rhombohedral MoB<sub>3</sub> (molybdenum triboride) (R-3m, #166), biaxially strained by +2.4% in the (0001) plane by LDA (VWN) → density of states within about 0.2 eV of the Fermi level 0.120 states/eV per atom
monoclinic NaLiZrSe<sub>3</sub> (C2/m, #12) by DFT (LDA) → theoretical band gap 1.02 eV
C54 titanium disilicide (Fddd, #70), under uniaxial strain of +2.4% in the [001] direction, other dimensions fixed by DFT-PBEsol → electron-phonon coupling constant λ 0.281, electrons' mean free path at 300 K 11.15 nm
orthorhombic AlPS<sub>4</sub> (aluminum thiophosphate) (I222, #23) by r2SCAN+D3(BJ) (remark: without LO-TO splitting) → top optical phonon 592 cm⁻¹
PdTe5 (Cmmm), at 1.5 GPa by rVV10 (remark: doubtful) → density of states within about 0.2 eV of the Fermi level 0.415 states/eV per atom
Nb2PdSi2 (Immm), +1.5% uniaxial strain along [100] by DFT-HSE06 → lowest optical phonon at the zone centre (negative if imaginary) 110.0 cm⁻¹
monoclinic Sc<sub>2</sub>AsPSe<sub>8</sub> (C2, #5) by PBE0 (remark: doubtful) → theoretical smallest direct gap 1.630 eV
orthorhombic Y<sub>2</sub>AlSi<sub>2</sub> (Immm, #71) by AM05 → density of states within about 0.2 eV of the Fermi level 0.476 states/eV per atom
Al2O3 (P63/mmc), at 12 GPa by DFT-HSE06 → theoretical band gap 6.65 eV [expt.: Al2O3 (α, R-3c) at ambient pressure: band gap = 8.8 eV (direct)]
InAuCu2Sn8 (I4/mmm) by DFT-r2SCAN → density of states within about 0.4 eV of the Fermi level 0.414 states/eV per atom
tetragonal TiTaCu (P4/nmm, #129), same cell size and shape as TiWCu by DFT-HSE06 → density of states within about 0.2 eV of the Fermi level 0.684 states/eV per atom
cubic ScAgCd<sub>2</sub> (Fm-3m, #225), biaxially strained by -0.8% in the (111) plane by DFT-HSE06 → lowest optical phonon at the zone centre (negative if imaginary) 101.1 cm⁻¹
cubic TiV<sub>2</sub>Cu (F-43m, #216) by DFT-r2SCAN → density of states within about 0.2 eV of the Fermi level 1.085 states/eV per atom, mean Fermi velocity 2.352 10⁵ m/s, Drude plasma energy (mean over directions) 3.973 eV, resistivity times mean free path, ρλ (mean over directions) 8.909 10⁻¹⁶ Ω m²
TaZrB4 (P6/mmm) by PET-OMAD-S (machine-learned potential) → volume 9.5 Å³ per atom
monoclinic ClF (chlorine monofluoride) (P2<sub>1</sub>/c, #14) by DFT (LDA) → theoretical smallest direct gap 1.486 eV
cubic MgYPdCu (F-43m, #216) by PET-OMAD-S (machine-learned potential) → longitudinal speed of sound in a polycrystal 4.206 km/s, transverse speed of sound in a polycrystal 1.899 km/s, elastic Debye temperature 242.5 K
Cs2Y2MgZnSe6 (Amm2) by DFT-HSE06 → theoretical band gap 3.26 eV
FeCo2Ga (Fm-3m) by r2SCAN+SOC → theoretical band gap 0.00 eV [expt.: band gap = 0 eV (metallic, no gap)]
orthorhombic ZrTaAu<sub>8</sub> (Cmmm, #65) by DFT-HSE06 → energy of formation -0.13 eV per atom
CuNO3 (R-3c) by DFT-r2SCAN (remark: without LO-TO splitting) → top optical phonon 1276 cm⁻¹
hexagonal NbRuSi (P-6m2, #187), same cell size and shape as NbRuGe by DFT-r2SCAN (remark: without LO-TO splitting) → top optical phonon 326 cm⁻¹
cubic Li<sub>9</sub>NS<sub>3</sub> (Pm-3m, #221) by DFT-HSE06 → energy of formation -1.12 eV per atom
Pt5InAl4 (P4/mmm), on the lattice of Rh5InAl4 by DFT-PBEsol → density of states within about 0.2 eV of the Fermi level 0.305 states/eV per atom
orthorhombic TiNbRh<sub>2</sub>Pt<sub>2</sub>Zn<sub>2</sub> (C222, #21) by SevenNet-l3i5 (machine-learned potential) → energy of formation -0.66 eV per atom